PET-OMat-S (machine-learned potential) predicts that tetragonal ScNbGa2 in P4/mmm, No. 123 has a cell volume per atom of 17.6 Å³ per atom. PET-OMat-S (machine-learned potential) gives tetragonal ScTaO4 in P-4m2, No. 115 (under an applied pressure of 4 GPa) a cell volume per atom of 10.6 Å³ per atom. Stillinger-Weber (force field) gives wurtzite GaN (under an applied pressure of 6 GPa) a cell volume per atom of 11.2 Å³ per atom. Measurements on GaN (P63mc) at ambient pressure find a volume of 11.52 Å³/atom (diffraction). DFT (r2SCAN) predicts that TiTaNbRu3 in Pmm2 has a cell volume per atom of 15.3 Å³ per atom.